I8Br3Cl [P1] by HSE06+D3(BJ) -> mean electron mass 0.67 m_e
FeIr5 [Cmmm], +1.2% [100] uniaxial strain by PBEsol+DMFT -> computed band gap 0.00 eV
InGaB2N4 [I-42m] by r2SCAN -> volume 9.2 Å³/atom
CaZrO3 [R3c] by PBEsol0 -> volume 12.9 Å³/atom; vs observed: CaZrO3 (Pm-3m): volume = 12.99 Å³/atom (diffraction)
CdPbO3 [R-3] by PBEsol -> lowest optical phonon at the zone centre (negative if imaginary) 86.15 cm⁻¹
Cu3SbSe4 [I-42m] by r2SCAN+SOC -> energy of formation -0.23 eV/atom; vs observed: formation enthalpy = -178.6 kJ/mol (powder, 298 K, EMF)
cubic ReO3, external pressure of 12 GPa by r2SCAN -> volume 12.6 Å³/atom; vs observed: ReO3 (Pm-3m) at ambient pressure: volume = 13.02 Å³/atom (diffraction)
PdAuCuIn [Pmmm] by r2SCAN -> density of states within about 0.2 eV of the Fermi level 0.371 states/eV per atom, mean Fermi velocity 7.785 10⁵ m/s, Drude plasma energy (mean over directions) 7.137 eV, resistivity times mean free path, ρλ (mean over directions) 9.739 10⁻¹⁶ Ω m²
CdBeSSe [Pmn21] by r2SCAN -> volume 20.9 Å³/atom
RbGaPH [P63mc] by PBEsol -> shear modulus (Hill average) 26.79 GPa, Young's modulus (Hill average) 65.69 GPa, elastic constant C11 89.16 GPa, elastic constant C12 32.15 GPa, elastic constant C13 19.43 GPa
Zr2Co2Ag [Immm], on the lattice of Zr2Co2Cu by EAM (force field) (remark: without LO-TO splitting) -> top optical phonon 360 cm-1
Ba4NaCuO6 [C2/m] by PBEsol -> volume 17.2 Å³/atom
Y2ScInN4 [Cmmm] by r2SCAN -> mean electron mass 0.31 m_e
Xe [P63/mmc], external pressure of 3 GPa by SevenNet-l3i5+D3(BJ) (machine-learned potential) -> volume 49.4 Å³/atom
BP [R-3m] by evGW0@PBEsol -> computed smallest direct gap 3.258 eV; vs observed: BP (F-43m): smallest direct gap = 4.25 eV (film, photo- and electroreflectance)
CoPd3 [Pm-3m] by r2SCAN -> lattice constant a 3.848 Å, mean distance from the Co site to its 12 nearest neighbours 2.721 Å
Be2ZnCdS4 [Pm] by vdW-DF-cx -> mean electron mass 0.29 m_e
Ge4SSeTe2 [R3m], -0.5% biaxial strain in the (0001) plane by PET-OMat-S (machine-learned potential) -> lowest optical phonon at the zone centre (negative if imaginary) 40.81 cm⁻¹
HgO [R3m] by PBEsol -> lowest optical phonon at the zone centre (negative if imaginary) 22.60 cm⁻¹
Ca2SbI [R-3m] by PBEsol -> bulk modulus 28 GPa
alpha-VIr, +2.4% [010] uniaxial strain by WC -> density of states within about 0.2 eV of the Fermi level 0.701 states/eV per atom, mean Fermi velocity 2.596 10⁵ m/s
InAl3P3As [Pmm2] by r2SCAN+D3(BJ) (remark: without LO-TO splitting) -> top optical phonon 455 cm-1
ZnCd3S2Te2 [Fmm2] by PBEsol -> hole mass (harmonic mean over directions) 0.175 m_e, shear modulus (Hill average) 17.51 GPa, Young's modulus (Hill average) 47.24 GPa, Poisson's ratio (Hill average) 0.349, longitudinal speed of sound in a polycrystal 3.730 km/s
LiBSe2 [I-42d], at 1.5 GPa by PBEsol (remark: without LO-TO splitting) -> top optical phonon 627 cm-1
SnTi2S2Se4 [C2] by rVV10 -> energy of formation -0.86 eV/atom
La4Ga2Si3Ge3 [C2] by SevenNet-0 (machine-learned potential) (remark: doubtful: it relaxed to a cell whose proportions differ from the given one's by over 8%) -> shear modulus (Hill average) 16.10 GPa, Young's modulus (Hill average) 44.80 GPa, highest zone-centre vibration of the computed cell 305.6 cm⁻¹, energy of mixing from La2GaSi3 and La2GaGe3 in the Imm2 structure 17.25 meV/atom, Poisson's ratio (Hill average) 0.391, longitudinal speed of sound in a polycrystal 3.886 km/s
Na2CdSnSTe3 [Cm], on the lattice of Na2ZnSnSTe3 by r2SCAN -> lowest optical phonon at the zone centre (negative if imaginary) 25.81 cm⁻¹
Rb2CrF5 [P4/mmm], +1.5% equibiaxial strain in (001) by PBEsol -> volume 19.0 Å³/atom; vs observed: unstrained Rb2CrF5 (Pnma): volume = 16.11 Å³/atom (diffraction)
high-temperature hexagonal BaAl2O4, ε = +1.5% along [1-100], all other strain components zero by rigid-ion Morse (force field) -> energy relative to the unstrained cell 1.233 meV/atom, uniaxial stress, positive in tension 1.794 GPa
Hf2CrAuC [P4/mmm], external pressure of 4 GPa by mBEEF -> volume 14.8 Å³/atom
La2Ni2Sn [Immm] by HSE06 -> density of states within about 0.2 eV of the Fermi level 0.276 states/eV per atom
W2Pt3 [I4/mmm], at the lattice parameters of Cr2Pt3 by HSE06 (remark: doubtful: it relaxed to a cell whose proportions differ from the given one's by over 8%) -> density of states within about 0.2 eV of the Fermi level 0.560 states/eV per atom